DFT results

Task: estimate the r2SCAN result for a neutral Mg-on-Pd antisite (12-fold site) in MgPd5P (space group P4/mmm) (28-atom cell).
Answer: mean outward shift of the defect site's first shell of neighbours 0.014 Å and largest shift of a host atom 0.132 Å

Q: What does PBEsol give for a (010)-oriented surface of Nb-W compound NbW3 (space group Cmmm, No. 65) (4.5 Å film)?
A: The surface energy is 3.24 J/m².

Task: estimate the WC result for a (110)-oriented surface of titanium niobium carbide TiNbC2 (space group P4/mmm, No. 123) (4.4 Å film).
Answer: density of states within about 0.2 eV of the Fermi level 0.377 states/eV per atom

Q: What does PBEsol give for neutral Cu in an interstitial position (Cu_{i}) in gallium aluminum nitride GaAl2N3 (space group Cm, No. 8) (24-atom cell)?
A: The largest shift of a host atom is 0.147 Å.

Task: estimate the HSE06@PBE result for wurtzite AlSb.
Answer: calculated band gap 1.59 eV
As measured, AlSb (zincblende, F-43m) has a band gap of 1.62 eV.

Q: What does PBEsol give for an As-on-Se substitution (As_{Se}) in ordered CdS0.5Se0.5 (space group R3m, No. 160) (under +0.5% of biaxial strain in the (0001) plane ({111} on the underlying cubic axes), 14.3% As) (remark: doubtful: the moment doesn't fit the electron count, so bands are partly filled on this k-mesh)?
A: The calculated widest gap near the Fermi level is 0.376 eV and the calculated gap between filled and empty levels is 0.000 eV.

Q: What does rev-vdW-DF2 give for an As-on-Te substitution (As_{Te}) (site 4 of 6) in WMo3Se2Te6 (space group P3m1, No. 156) (1 in 18)?
A: The lattice constant a is 3.474 Å, the lattice constant c is 27.27 Å, the mean distance from the doped site to its 3 nearest neighbours is 2.542 Å and the change in volume per atom is -1.302 %.

Task: estimate the PBEsol result for the (110) surface of rutile GeO2 (space group P42/mnm) (6.3 Å film).
Answer: mean distance to the nearest neighbour 1.824 Å, distance between the film's outermost nuclei 5.865 Å and shortest distance between two atoms 1.788 Å

Task: estimate the r2SCAN+rVV10 result for a sheet of BN (space group Fmm2, No. 42) (1 layer).
Answer: calculated smallest direct gap 5.395 eV
In experiments on BN (hexagonal (h-BN), P63/mmc), the smallest direct gap is 6.45 eV (film, doped, 300 K, photocurrent excitation spectroscopy).

Q: What does PBEsol give for Li4SO (space group P4/mmm, No. 123)?
A: The highest zone-centre vibration of the computed cell is 652.0 cm⁻¹.

Q: What does LDA give for a (001)-oriented surface of Pd-Ni compound PdNi (space group C2/m, No. 12) (4.3 Å film)?
A: The net magnetic moment is 0.54 μB per atom.

Task: estimate the rev-vdW-DF2 result for a (001)-oriented surface of palladium sulfide Pd4S (space group P-421c, No. 114) (11.1 Å film).
Answer: density of states within about 0.2 eV of the Fermi level 0.611 states/eV per atom

Q: What does PBEsol give for a (11-20)-oriented surface of Mo-Ru compound MoRu (space group P-6m2, No. 187) (6.8 Å film)?
A: The density of states within about 0.2 eV of the Fermi level is 1.206 states/eV per atom.

Task: estimate the PBEsol result for a (11-20)-oriented surface of Li-In-Ga compound Li3InGa (space group R3m, No. 160) (4.5 Å film).
Answer: mean distance to the nearest neighbour 2.713 Å, distance between the film's outermost nuclei 2.834 Å and shortest distance between two atoms 2.672 Å

Task: estimate the PBE result for a Mn-on-Cu substitution (Mn_{Cu}) (site 1 of 2) in copper indium gallium sulfide Cu2InGaS4 (space group I-4, No. 82) (1 in 8).
Answer: substitution energy 0.64 eV

Task: estimate the PBE+D3 result for a sheet of BiSbTe3 (space group R3m, No. 160) (2 layers) (remark: doubtful).
Answer: electron affinity 4.46 eV